DFT results

[HSE06@PBE] Cd3S2Se in Cm, -2.25% biaxial strain in the (100) plane, other dimensions held: theoretical VBM–CBM gap = 1.86 eV
[PBE] ordered Ti0.5Zr0.5O2 in P-4m2, #115: theoretical VBM–CBM gap = 2.40 eV [measured: Ti0.5Zr0.5O2 (alloy, Pbcn): band gap 3.65 eV (diffuse reflectance at room temperature)]
[HSE06@PBE] GaAl5Sb3As3 in Pm, #6, +1.5% [001] uniaxial strain: theoretical VBM–CBM gap = 1.14 eV
[LDA (VWN)] Nb2W2Mo in I4/mmm: theoretical VBM–CBM gap = 0.00 eV
[LDA (VWN)] RuNi3 in Pmmn, #59: theoretical VBM–CBM gap = 0.00 eV
[PBEsol] Mg3Al2N4 in C2/c, #15: theoretical VBM–CBM gap = 2.64 eV
[PBEsol] Ge3Hf3N8 in P-6: theoretical VBM–CBM gap = 1.58 eV
[HSEsol] BST 50/50 in P4/mmm, #123: theoretical VBM–CBM gap = 3.06 eV [measured: BaSrTi2O6 (alloy, Pm-3m): band gap 3.46 eV (film, optical absorption edge)]
[HSE06@PBE] BeIBr in Ima2, #46: theoretical VBM–CBM gap = 5.44 eV
[PBE0@PBE] ordered AlSe0.75S0.25 in P3m1, #156, keeping the Ga4Se3S lattice: theoretical VBM–CBM gap = 2.35 eV
[GW (G0W0@LDA)] half-Heusler TaFeSb in F-43m: theoretical VBM–CBM gap = 0.79 eV [measured: band gap 0.53 eV (room-temperature FTIR reflectance)]
[r²SCAN] ordered Hf0.5Ti0.5S2 in I-4m2, #119, (100) plane strained biaxially by +0.5% (remark: doubtful: the gap is so narrow that the bands may be crossed or inverted): theoretical VBM–CBM gap = 0.07 eV